Calculated properties

With GGA-PBE, we obtain for a two-dimensional structure of titanium trichloride an electron affinity of 5.15 eV.
Measurements on unstrained PtSe2 (P-3m1) find a volume of 20.18 Å³/atom (diffraction). Calculations on 1T-PtSe2 [P-3m1] (-2% biaxial strain in the (0001) plane) with PBE+D3(BJ) yield a volume of 19.6 Å³/atom.
Calculations on Pt3Cd3In2 [Pmm2, orthorhombic] with GGA-PBEsol yield a density of states within about 0.2 eV of the Fermi level of 0.349 states/eV per atom.
Experiment gives AuCu3 (Pm-3m) a band gap of 0 eV (a metal, no gap). Calculations on auricupride (AuCu3) with AM05 yield a theoretical band gap of 0.00 eV.
With r²SCAN, we obtain for SnGeSi10 [Cm, monoclinic] (-3% biaxial strain in the (100) plane) a hole mass (harmonic mean over directions) of 0.213 m_e and a mean in-plane stress, positive in tension of -6.995 GPa.
With PW91, we obtain for Pb2STe [P4/nmm, tetragonal] a theoretical smallest direct gap of 0.336 eV.
Calculations on Nb4AsP3 [C2] (+3% uniaxial strain along [010]) with GGA-PBEsol yield a lattice constant a of 4.701 Å, a lattice constant b of 11.70 Å, a lattice constant c of 4.701 Å, a density of 6.931 g/cm³, a mean distance to the nearest neighbour of 2.535 Å and a shortest distance from Nb to its first shell of neighbours of 2.523 Å.
Calculations on ε-Cu3Sb [Pmmn] with GGA-PBEsol yield a density of states within about 0.2 eV of the Fermi level of 0.280 states/eV per atom.
Calculations on LiPd2Cd [Fm-3m] with GGA-PBEsol yield a density of 9.110 g/cm³, a mean distance to the nearest neighbour of 2.699 Å, a lattice constant a of 6.234 Å and a mean distance from the Cd site to its 8 nearest neighbours of 2.699 Å.
Calculations on Al2AsSb [P3m1, trigonal] (+2% uniaxial strain along [0001], other dimensions held) with GGA-PBE (remark: doubtful: the gap is so narrow that the bands may be inverted) yield a hole mass (harmonic mean over directions) of 0.170 m_e.
With GGA-PBE, we obtain for Mg4CdTe5 [R3m, rhombohedral] an energy of formation of -0.79 eV/atom.
Calculations on Hg2Cd2S3Se [P3m1, trigonal] with AM05 yield a volume of 26.3 Å³/atom.
With PBE+D3(BJ), we obtain for Sn4S7Se [Cm, monoclinic] (+1% uniaxial strain along [001]) a lattice constant a of 13.30 Å, a lattice constant b of 3.682 Å, a lattice constant c of 12.90 Å, a density of 4.676 g/cm³, a mean distance to the nearest neighbour of 2.594 Å and a shortest distance from Se to its first shell of neighbours of 2.694 Å.
Experimentally, HfSiO4 (I41/amd) has a volume of 10.73 Å³/atom (diffraction). With GGA-PBEsol, we obtain for hafnium silicate [F-43m, cubic] a volume of 23.0 Å³/atom.
Calculations on NaAgO [P-43m, cubic] with GGA-PBE yield a theoretical band gap of 0.00 eV.
With GGA-PBE, we obtain for ZrWNi [Imma, orthorhombic] (spins alternating (010) planes) a volume of 16.5 Å³/atom.
Calculations on LiInIr4O8 [F-43m, cubic] (-2% biaxial strain in the (001) plane) with GGA-PBE yield a density of 9.743 g/cm³, a mean distance to the nearest neighbour of 2.090 Å, a shortest distance from Li to its first shell of neighbours of 2.150 Å, a longest distance from Li to its first shell of neighbours of 2.150 Å and a strain normal to the (001) plane of 2.405 %.
With PET-MAD-S 1.6 (machine-learned potential), we obtain for Ga5N2P2As [R3m, rhombohedral] (-1% uniaxial strain along [0001]) a volume of 16.9 Å³/atom.
Calculations on In2GaAlN4 [I-42m, tetragonal] with PW91 yield a theoretical band gap of 0.67 eV.
Calculations on TiTaRu2 [P4/mmm] (+1% biaxial strain in the (001) plane, other dimensions held) with r²SCAN yield a mean Fermi velocity of 3.105 10⁵ m/s, an energy relative to the unstrained cell of 4.314 meV/atom and a mean in-plane stress, positive in tension of 4.829 GPa.
With GGA-PBE, we obtain for WMoCo6 [P-6m2, hexagonal] (+2% uniaxial strain along [0001]) a lattice constant a of 5.080 Å, a lattice constant c of 4.169 Å, a density of 11.29 g/cm³, a mean distance to the nearest neighbour of 2.489 Å, a shortest distance from Mo to its first shell of neighbours of 2.541 Å and a longest distance from Mo to its first shell of neighbours of 2.569 Å.
Calculations on TiGeSi2N4O2 [P1] with GGA-PBE (remark: doubtful) yield a mean electron mass of 1.49 m_e.
With GGA-PBEsol, we obtain for Pb3C2Ge [P3m1, trigonal] (at 2 GPa) a volume of 21.2 Å³/atom.
Calculations on a two-dimensional structure of Hf2Pt2Se3S5 with HSE06@PBE yield an electron affinity of 4.53 eV.